{"compound": "Ti4VN4", "space_group": "I4/m", "system": "(001) surface", "method": "r²SCAN", "work function Φ [eV]": 2.99}
{"compound": "Mn24HfSi7O32F16", "space_group": "Cm", "method": "r2SCAN+U", "maximum local moment m_max [Bohr magnetons]": 4.23, "saturation magnetic polarisation Js [T]": 0.00, "energy of the lowest non-ferromagnetic order relative to the ferromagnetic state [meV per magnetic atom]": -24}
{"compound": "strontianite (SrCO3)", "space_group": "Pnma", "method": "an estimate of Ce³⁺'s light (r2SCAN+U ΔSCF and a learned potential's force constants, scaled to measurement)", "estimated Ce³⁺ 5d–4f photoluminescence (PL) energy [eV]": 3.42}
{"compound": "K2NiF4-type Ca2SiO4", "space_group": "I4/mmm", "system": "(114) surface", "method": "r²SCAN", "surface energy σ [J m-2]": 1.12}
{"compound": "BiMg2O2(PO4)", "space_group": "Cmcm", "method": "r²SCAN", "density [g/cm3]": 5.21, "energy relative to competing phases [meV atom⁻¹]": -4, "E_coh per atom [eV atom⁻¹]": 5.10}
{"compound": "Y2Ti3O8Cl2", "space_group": "Pbcn", "system": "(110) surface plane", "method": "r²SCAN", "surface energy σ [J m-2]": 0.55}
{"compound": "chalcopyrite CuBSe2", "space_group": "I-42d", "system": "face: (0 0 1)", "method": "r2SCAN, with faces that a learned potential relaxed and DFT didn't", "E_f (5 nm NP, from slabs relaxed by MLIP, not DFT) [eV atom⁻¹]": -0.111}
{"compound": "Zr4Cu3", "space_group": "I4/mmm", "method": "r²SCAN", "Wulff shape elongation": 1, "flatness of the Wulff polyhedron": 1.08, "area fraction of the dominant facet family in the Wulff shape [%]": 40, "weighted surface energy of the Wulff shape [J m-2]": 1.799, "formation energy of a 5-nanometer particle [eV atom⁻¹]": 0.137, "sphericity of the Wulff shape": 0.96}
{"compound": "chalcopyrite LiInTe2", "space_group": "I-42d", "system": "(100) surface", "method": "r²SCAN", "remark": "perhaps lowered by a distortion", "surface energy σ [J m-2]": 0.44}
{"compound": "CuFeIrS4", "space_group": "Imma", "method": "r²SCAN", "rigidity modulus [GPa]": 46, "Young's modulus E [GPa]": 122}
{"compound": "BaIrAs2", "space_group": "Cmcm", "system": "(010) surface plane", "method": "RPBE", "energy of hydrogen adsorption with the revised Perdew–Burke–Ernzerhof (RPBE) functional [eV]": -0.51, "adsorption energy of OH calculated with the RPBE functional [eV]": -0.55, "difference in adsorption energy (H minus OH) calculated with the RPBE functional [eV]": 0.04}
{"compound": "AsO2", "space_group": "Pnma", "method": "r2SCAN+rVV10", "volume [A^3/atom]": 13.4, "measured": "volume 13.63 Å³/atom (diffraction)"}